Simulation summary

- Na4AuIBrCl (P2/m), +0.8% uniaxial strain along [001]: MACE-MPA-0 (machine-learned potential) mean atomic volume 28.6 Å³/atom
- Ge3Si (P-4m2), at 4 GPa: GGA-PBEsol mean atomic volume 21.0 Å³/atom
- Sr2Mg2PdPtSi4 (C222): r2SCAN meta-GGA mean atomic volume 19.6 Å³/atom
- B11 AgTi (P4/nmm): HSE06 hybrid DFT mean atomic volume 17.3 Å³/atom [experiment: AgTi (P4/mmm): volume 17.17 Å³/atom (diffraction)]
- PbMg2SiPAs3 (P1): r2SCAN+rVV10 mean atomic volume 25.3 Å³/atom
- Zn5S2Se3 (R3m): PET-OMat-S+D3(BJ) (machine-learned potential) mean atomic volume 21.4 Å³/atom
- V5Ta2 (I4/mmm): r2SCAN+D3(BJ)-ATM mean atomic volume 14.6 Å³/atom
- cadmoselite (CdSe), uniaxial [11-20] strain of -0.75%: r2SCAN meta-GGA mean atomic volume 28.8 Å³/atom [experiment: unstrained CdSe (P63mc): volume 28.05 Å³/atom (diffraction)]
- SnTi2Se6 (C2/m): rVV10 mean atomic volume 24.8 Å³/atom
- SnIn2CaO6 (R3), at 6 GPa: HSE06 hybrid DFT mean atomic volume 12.5 Å³/atom
- Cu2BeMgF8 (P-1): r2SCAN meta-GGA mean atomic volume 10.2 Å³/atom
- AgBa2 (P-3m1): GGA-PBEsol mean atomic volume 48.7 Å³/atom
- sanmartinite (WZnO4), uniaxial [010] strain of +1%: DFT-LDA mean atomic volume 10.7 Å³/atom [experiment: unstrained WZnO4 (P2/c): volume 11.07 Å³/atom (293 K, diffraction)]
- SnSiO4 (P2221): r2SCAN+rVV10 mean atomic volume 16.9 Å³/atom
- WMgSr2O6 (P-1): GGA-PBEsol mean atomic volume 12.2 Å³/atom
- La2Mg2Sb2N (I4/mmm): DFT-LDA mean atomic volume 22.9 Å³/atom
- La2B (R-3m): GGA-PBEsol mean atomic volume 27.8 Å³/atom
- AlAsS4 (I-4): PET-OMAD-S+D3(BJ) (machine-learned potential) (remark: doubtful: it relaxed to a cell whose proportions differ from the given one's by over 8%) mean atomic volume 21.2 Å³/atom
- Re4S3Se5 (P3m1): r2SCAN+D3(BJ) (remark: doubtful: a missing or small moment may come from starting with too little spin, or none) mean atomic volume 19.4 Å³/atom
- Al4TaHf (F-43m): SCAN mean atomic volume 16.1 Å³/atom
- Ga3In2Sb2As3 (Imm2): DFT-LDA mean atomic volume 26.6 Å³/atom
- CdAg2GeSe2Te2 (C2), uniaxial [010] strain of +0.5%: PET-MAD-S 1.6 (machine-learned potential) mean atomic volume 29.2 Å³/atom
- GaLi2BS4 (I-4): PBEsol+D3(BJ) mean atomic volume 16.5 Å³/atom
- CuAg4NCl2 (Immm): AM05 mean atomic volume 19.4 Å³/atom
- Hg2Cd3S4Te (Imm2): HSE06 hybrid DFT mean atomic volume 27.4 Å³/atom
- Ba4Se3Te (I4/mmm), +1% uniaxial strain along [110]: r2SCAN+D3(BJ) mean atomic volume 38.1 Å³/atom
- γ-Si3N4 (Fd-3m), (111) in-plane biaxial strain of +1%: r2SCAN meta-GGA mean atomic volume 8.4 Å³/atom [experiment: unstrained Si3N4 (P63/m): volume 10.42 Å³/atom (diffraction)]
- Cd4SSe3 (P3m1): PET-OMAD-S (machine-learned potential) mean atomic volume 27.3 Å³/atom
- La2OTe2 (Ibam): r2SCAN meta-GGA mean atomic volume 28.5 Å³/atom
- ZrAg2K2S4 (C222): GGA-PBEsol mean atomic volume 25.4 Å³/atom
- Sn2GeSi5 (P3m1): r2SCAN-L mean atomic volume 23.9 Å³/atom
- AuAgSr2AsPO8 (Amm2): mBEEF mean atomic volume 15.0 Å³/atom